{"formula": "orthorhombic MoTiV₂S₈", "sg": "Pmm2", "xc": "optB86b-vdW", "remark": "doubtful: it includes the strain energy of another functional's geometry", "E_f [eV atom⁻¹]": -1.11}
{"formula": "cubic Ni₄CrY", "sg": "F4̄3m", "xc": "DFT (PBEsol)", "atomic volume [A^3/atom]": 13.3}
{"formula": "orthorhombic Pt₂B", "sg": "Pnnm", "case": "at 8 GPa", "xc": "DFT (PBEsol)", "density of electronic states g(E) within roughly 0.2 eV on either side of the Fermi level [states/eV per atom]": 0.248}
{"formula": "Au4Ga3Sb", "sg": "I4/mmm", "xc": "BEEF-vdW", "density of electronic states g(E) within roughly 0.2 eV on either side of the Fermi level [states/eV per atom]": 0.407}
{"formula": "rhombohedral Zr₂SnSrO₆", "sg": "R3", "case": "at 16 GPa", "xc": "hybrid DFT (HSE06)", "atomic volume [A^3/atom]": 12.7}
{"formula": "hexagonal Pt₆HfGe₆", "sg": "P6/mmm", "xc": "DFT (LDA)", "remark": "doubtful: it includes the strain energy of another functional's geometry", "E_f [eV atom⁻¹]": -0.26}
{"formula": "NbCoGe", "sg": "Pnma", "case": "+2.25% uniaxial strain along [001], other dimensions held", "xc": "DFT (r2SCAN)", "calculated energy gap [eV]": 0.00}
{"formula": "reidite (ZrSiO4)", "sg": "I41/a", "case": "at 12 GPa", "xc": "CHGNet 0.3.0 (machine-learned potential)", "atomic volume [A^3/atom]": 9.7, "measured": "ZrSiO4 (I41/a) at ambient pressure: volume 9.81 Å³/atom (diffraction)"}
{"formula": "tetragonal Ag₃Pt₂", "sg": "I4/mmm", "xc": "rev-vdW-DF2+SOC", "density of electronic states g(E) within roughly 0.2 eV on either side of the Fermi level [states/eV per atom]": 0.529}
{"formula": "trigonal Mn₅NiRh₄", "sg": "P3m1", "xc": "DFT (PBEsol)", "magnetic moment [μB per atom]": 0.04}
{"formula": "CsCl-type RuTi", "case": "-1% uniaxial strain along [111]", "xc": "hybrid DFT (HSE06)", "density of electronic states g(E) within roughly 0.2 eV on either side of the Fermi level [states/eV per atom]": 0.156, "mean magnitude of the group velocity on the Fermi surface [10⁵ m/s]": 8.925, "strain energy Es [meV/atom]": 1.477, "uniaxial tensile stress (negative in compression) [GPa]": -3.051}
{"formula": "Co7Ag", "sg": "Fm-3m", "case": "on the lattice of Rh7Ag", "xc": "hybrid DFT (HSE06)", "calculated energy gap [eV]": 0.00}